monoclinic Mn-Fe-Co compound MnFeCo2 in P2/m, +2.4% biaxial strain in the (010) plane
functional: MEAM (force field)
volume: 11.7 Å³/atom

Mn in Im-3m
functional: DFT (PBE)
remark: not the ground state; doubtful
shear modulus (Hill average): 57.56 GPa
Young's modulus (Hill average): 160.2 GPa
experiment: Mn (α, I-43m): Young's modulus 198 GPa; Mn (α, cubic, I-43m): shear modulus 78 GPa

trigonal Hf2ZrBC2 in P3m1
functional: SCAN
density of states within about 0.2 eV of the Fermi level: 0.228 states/eV per atom

tetragonal calcium titanium manganese oxide (Ca2TiMnO6) in P4/mmm
functional: r2SCAN meta-GGA
remark: not the ground state; doubtful
density of states within about 0.2 eV of the Fermi level: 0.022 states/eV per atom
spin polarisation near the Fermi level: -17.66 %

orthorhombic gallium aluminum nitride (Ga2AlN3) in Imm2, +2% uniaxial strain along [010], other dimensions held
functional: DFT (PBEsol)
calculated smallest direct gap: 2.216 eV
experiment: Ga2AlN3 (alloy, P63mc): band gap 4.09 eV (film, photoluminescence peak)

2H-GaAs, +2% biaxial strain in the (10-10) plane
functional: HSE06@PBE
calculated band gap: 0.83 eV
experiment: unstrained GaAs (phase not stated): band gap 1.43 eV (E0 gap)

anatase TiO2 in I41/amd, at 4.5 GPa
functional: DFT (PBE)
static dielectric constant: 51.1
experiment: TiO2 (anatase, I41/amd) at ambient pressure: static permittivity 31 (average over directions)

trigonal cadmium zinc sulfide (CdZn7S8) in P3m1
functional: DFT (PBE)
lowest optical phonon at the zone centre (negative if imaginary): 29.28 cm⁻¹

trigonal GaAlNAs in P3m1
functional: DFT (PBE)
remark: doubtful
mean Fermi velocity: 3.788 10⁵ m/s

Pb2ZrNbO6 in P4mm
functional: DFT-LDA
density of states within about 0.2 eV of the Fermi level: 0.414 states/eV per atom

tetragonal yttrium oxide (Y2O3) in P-42_1c, +2.4% biaxial strain in the (110) plane
functional: HSE06@PBE
calculated smallest direct gap: 4.901 eV
experiment: unstrained Y2O3 (Ia-3): band gap 5.6 eV (approximate value)

hexagonal magnesium scandium carbide (MgSc2C2) in P-6m2
functional: DFT (PBE)
formation energy: 0.10 eV/atom

orthorhombic niobium tungsten silicide (NbW2Si6) in C222, +1% uniaxial strain along [100]
functional: DFT (PBEsol)
volume: 13.7 Å³/atom

Cr2SnO6 in Aea2
functional: r2SCAN meta-GGA
largest spin moment on one atom: 2.230 μB

trigonal Ga3Sb2As in P3m1
functional: HSEsol
calculated band gap: 0.00 eV

palladium telluride (PdTe2), atomically thin sheet
functional: DFT (PBEsol)
remark: doubtful
electron effective mass: 1.27 m_e